DFT results

formula, space group, system, measured, theory, result
BiBaLi, "P6_3/mmc, no. 194", -, -, the RPA on formation and cohesion (on PBEsol's orbitals), formation energy in the random phase approximation -1.00 eV per atom; RPA cohesive energy 2.92 eV per atom
GaCoNi2, "P4/mmm, no. 123", -, -, r²SCAN, calculated density 9.02 g/cc; cohesive energy 4.40 eV per atom; density of states at the Fermi level 0.586 per eV per atom
InPt2Cs, "I-42d, no. 122", -, -, r²SCAN, volume per atom 29.9 Å³ per atom
TlMnCrO4, Pmmn, -, -, r2SCAN+rVV10, calculated minimum direct energy gap 0.96 eV
Sn2KRb, "Cc, no. 9", -, -, HSE, calculated minimum direct energy gap 1.31 eV
Al2K2Sb2O7, "P-3m1, no. 164", -, -, GGA-PBE, calculated density 3.46 g/cc; energy above the lowest-energy combination of other phases -48 meV/atom; cohesive energy 4.89 eV per atom
PX-phase lead titanium oxide, -, -, "PbTiO3 (P4mm): formation enthalpy -1194 kJ/mol (298 K, Kubaschewski's thermochemical tables)", GGA-PBE, formation energy per atom -2.31 eV per atom
Cs2HgS, Fm-3m, -, -, GGA-PBE, formation energy per atom -0.70 eV per atom
TiMnF5, "C2/c, no. 15", -, -, r2SCAN+U, calculated density 3.47 g/cc
AuRbSe, "Cmcm, no. 63", -, volume 31.76 Å³/atom (diffraction), r²SCAN, volume per atom 33.0 Å³ per atom
BeCa2P2, "I-42d, no. 122", -, -, HSE, calculated energy gap 1.38 eV
Be2YF7, "Imma, no. 74", -, -, GGA-PBE, magnetic moment 0.00 μB per atom
Fe2Ca3O5Cl2, "Fmm2, no. 42", -, -, r²SCAN, formation energy per atom -2.49 eV per atom
La2SrI6, "Fmmm, no. 69", no spin, -, r2SCAN+rVV10, calculated density 5.62 g/cc; cohesive energy 3.79 eV per atom; density of states at the Fermi level 0.498 per eV per atom
Ni2U3P2, "C2/m, no. 12", -, -, r²SCAN, maximum local moment m_max 2.28 μB; magnetization 0.61 T; magnitude of the spin polarization at the Fermi level 61 %; energy by which FM order is favored over the best competing order 8 meV per magnetic atom
Th3MnSb4N2, P4mm, -, -, r²SCAN, formation energy per atom -1.16 eV per atom